Simulation summary

[SevenNet-0 (machine-learned potential)] CuPt-ordered In0.5Ga0.5Sb, under uniaxial strain of -2.4% in the [0001] direction: volume = 33.0 Å^3/atom
[DFT (PBEsol)] Fe4CoPtNi2 (space group P4/mmm): volume = 11.5 Å^3/atom
[DFT (PBE)] InTe (space group Fm-3m): volume = 31.0 Å^3/atom [measured: volume 29.22 Å³/atom (diffraction)]
[DFT (PBE)] YCuCoP2 (space group I-4m2), -1.5% uniaxial strain along [001]: volume = 14.3 Å^3/atom